DFT results

We ran rigid-ion Morse (force field) on orthorhombic GeSi2O6 in C222 (remark: without LO-TO splitting) and found that its ω_max(Γ) is 1078 cm^-1.
We ran SevenNet-l3i5 (machine-learned potential) on monoclinic Pb6HgZnTe8 in P2/m (remark: without LO-TO splitting) and found that its ω_max(Γ) is 238 cm^-1.
We ran rVV10 on tetragonal SnZnO2 in P4mm (remark: without LO-TO splitting) and found that its ω_max(Γ) is 503 cm^-1.
When rhombohedral B2NP in R3m (+2% (0001) biaxial strain) is calculated with GFN1-xTB (tight binding) (remark: without LO-TO splitting), the ω_max(Γ) is 943 cm^-1.
We ran LDA on InGaPSb in Pmm2 (+2% biaxial strain in the (001) plane, other dimensions held) (remark: without LO-TO splitting) and found that its ω_max(Γ) is 294 cm^-1.
When L10 PtZn (+1% biaxial (001) strain at constant perpendicular cell length) is calculated with SevenNet-l3i5 (machine-learned potential) (remark: without LO-TO splitting), the ω_max(Γ) is 173 cm^-1.
When rhombohedral BaHfN2 in R3m (+1.2% (0001) biaxial strain) is calculated with PBEsol (remark: without LO-TO splitting), the ω_max(Γ) is 787 cm^-1.
We ran GFN1-xTB (tight binding) on 2H-silicon carbide in P63mc (+0.75% (0001) biaxial strain) (remark: without LO-TO splitting) and found that its ω_max(Γ) is 708 cm^-1. As measured, unstrained SiC (3-layer polytype, F-43m) has a highest zone-centre phonon of 795 cm⁻¹ (Raman).
When B2 YRh in Pm-3m (at 2 GPa) is calculated with SevenNet-l3i5 (machine-learned potential) (remark: without LO-TO splitting), the ω_max(Γ) is 131 cm^-1.
We ran LDA on hcp aluminum in P63/mmc ([1-100], [11-20] shear strain component = +1.5%) (remark: without LO-TO splitting) and found that its ω_max(Γ) is 313 cm^-1.
We ran PET-OMAD-S (machine-learned potential) on C15 ScAl2 in Fd-3m (at 5 gigapascals) (remark: without LO-TO splitting) and found that its ω_max(Γ) is 511 cm^-1.
We ran PET-OMAD-S (machine-learned potential) on hexagonal Mo3InTe3 in P63/m (+1% strain applied along the [11-20] axis) (remark: without LO-TO splitting) and found that its ω_max(Γ) is 267 cm^-1.
When orthorhombic STiO4 in Cmmm is calculated with PET-MAD-S 1.6 (machine-learned potential) (remark: without LO-TO splitting), the ω_max(Γ) is 664 cm^-1.
When hexagonal Cu2AlBC2 in P-6m2 is calculated with MACE-MPA-0 (machine-learned potential) (remark: without LO-TO splitting), the ω_max(Γ) is 967 cm^-1.
We ran SevenNet-0 (machine-learned potential) on fct iron platinum (remark: without LO-TO splitting) and found that its ω_max(Γ) is 139 cm^-1.
When 1T-titanium diselenide in P-3m1 is calculated with optB88-vdW (remark: without LO-TO splitting), the ω_max(Γ) is 278 cm^-1.
We ran PBE on CoN in F-43m (-3.6% uniaxial strain along [111]) (remark: without LO-TO splitting) and found that its ω_max(Γ) is 639 cm^-1.
We ran PET-MAD-S 1.6 (machine-learned potential) on CsCl-type YZn (+2% (111) biaxial strain) (remark: without LO-TO splitting) and found that its ω_max(Γ) is 150 cm^-1.
When trigonal H2CdO2 in P-3m1 is calculated with r2SCAN+D4 (remark: without LO-TO splitting), the ω_max(Γ) is 3779 cm^-1. As measured, H2CdO2 (P-3m1) has a highest zone-centre phonon of 3607 cm⁻¹ (powder, infrared absorption).
We ran MACE-MPA-0 (machine-learned potential) on Li4Ag2ZnSn in R3m (remark: without LO-TO splitting) and found that its ω_max(Γ) is 342 cm^-1.
When orthorhombic iron(II) disulfide is calculated with LDA (remark: without LO-TO splitting), the ω_max(Γ) is 494 cm^-1. In experiments on it, the highest zone-centre phonon is 455 cm⁻¹ (Raman scattering).
When tetragonal KNaHI in P4mm is calculated with PBE (remark: without LO-TO splitting), the ω_max(Γ) is 756 cm^-1.
When rhombohedral LiBiCl6 in R-3 (+2% strain applied along the [0001] axis) is calculated with PBEsol (remark: without LO-TO splitting), the ω_max(Γ) is 266 cm^-1.
When rhombohedral Zn2GaAl3O8 in R-3m is calculated with PBEsol (remark: without LO-TO splitting), the ω_max(Γ) is 735 cm^-1.